First-principles data

GeSi$_{64}$ in No. 215
functional: r²SCAN
mean atomic volume: 20.0 Å3/atom

Li$_{4}$Sr$_{4}$Sb$_{3}$As in No. 6
functional: r2SCANh
mean atomic volume: 26.4 Å3/atom

Y$_{5}$TaN$_{6}$ in No. 15
functional: r²SCAN
mean atomic volume: 13.6 Å3/atom

RhRu$_{3}$Te$_{8}$ in No. 148
functional: r²SCAN
mean atomic volume: 22.4 Å3/atom

Zn$_{2}$GeTe$_{4}$ in No. 164
functional: r2SCAN+rVV10
mean atomic volume: 29.1 Å3/atom

LaPrNi$_{8}$Ru$_{2}$ in No. 25
functional: r²SCAN
mean atomic volume: 14.8 Å3/atom

FeWN2 in P63/mmc
functional: r²SCAN
mean atomic volume: 9.8 Å3/atom

Cs2Mg3S4 in Ibam
functional: r2SCAN+rVV10
mean atomic volume: 27.5 Å3/atom

BiCu15CdZn8Ge7S32 in P-4
functional: r²SCAN
mean atomic volume: 19.1 Å3/atom

BaMgTe$_{2}$ in No. 62
functional: r2SCAN+rVV10
mean atomic volume: 36.3 Å3/atom

Na$_{2}$PbS$_{2}$ in No. 164
functional: r²SCAN
mean atomic volume: 24.3 Å3/atom

Y$_{13}$C$_{62}$ in No. 2
functional: GGA-PBEsol
mean atomic volume: 11.3 Å3/atom

cubic pyrochlore yttrium digermanate
functional: HSE
mean atomic volume: 11.0 Å3/atom
measured: Y2Ge2O7 (P41212): volume = 13.02 Å³/atom (diffraction)

Ba$_{4}$V$_{2}$O$_{8}$Te in No. 12
functional: r²SCAN
mean atomic volume: 20.9 Å3/atom

Al2VO5 in Cmcm
functional: r²SCAN
mean atomic volume: 9.9 Å3/atom

Sc3Ti4WN8 in C2/m
functional: r²SCAN
mean atomic volume: 10.1 Å3/atom

Fe$_{2}$Cr$_{4}$O$_{15}$ in No. 1
functional: r2SCAN+U+rVV10
mean atomic volume: 14.7 Å3/atom

SrTi3O7 in Cmce
functional: r²SCAN
mean atomic volume: 11.8 Å3/atom

Al$_{4}$TaN$_{5}$ in No. 156
functional: r²SCAN
mean atomic volume: 10.5 Å3/atom

Fe$_{2}$MnGa in No. 123
functional: r²SCAN
mean atomic volume: 12.6 Å3/atom

W$_{3}$SeS$_{5}$ in No. 9
functional: r2SCAN+rVV10
mean atomic volume: 18.6 Å3/atom

Y$_{5}$AlTiSi$_{5}$O$_{21}$ in No. 1
functional: PBE0
mean atomic volume: 12.6 Å3/atom

NiIn$_{5}$Nb$_{6}$O$_{24}$ in No. 2
functional: r²SCAN
mean atomic volume: 11.9 Å3/atom

ZnAl in R-3m
functional: r²SCAN
mean atomic volume: 15.3 Å3/atom

ScHfZrAl in No. 47
functional: r²SCAN
mean atomic volume: 20.6 Å3/atom

Ni$_{3}$Al$_{2}$Si$_{3}$ in No. 59
functional: r²SCAN
mean atomic volume: 12.9 Å3/atom

Ag$_{2}$CdTiO$_{4}$ in No. 13
functional: HSE
mean atomic volume: 13.9 Å3/atom

Mo$_{3}$As in No. 121
functional: r²SCAN
mean atomic volume: 15.4 Å3/atom

NaLi$_{6}$Pb$_{8}$Cl$_{24}$ in No. 5
functional: HSEsol
mean atomic volume: 27.4 Å3/atom

Ta$_{2}$AlB$_{6}$ in No. 191
functional: GGA-PBEsol
mean atomic volume: 8.9 Å3/atom

Li$_{2}$MgHf$_{2}$N$_{4}$ in No. 6
functional: r²SCAN
mean atomic volume: 11.2 Å3/atom

Th$_{7}$ZrN$_{8}$H$_{8}$ in No. 216
functional: r²SCAN
mean atomic volume: 14.1 Å3/atom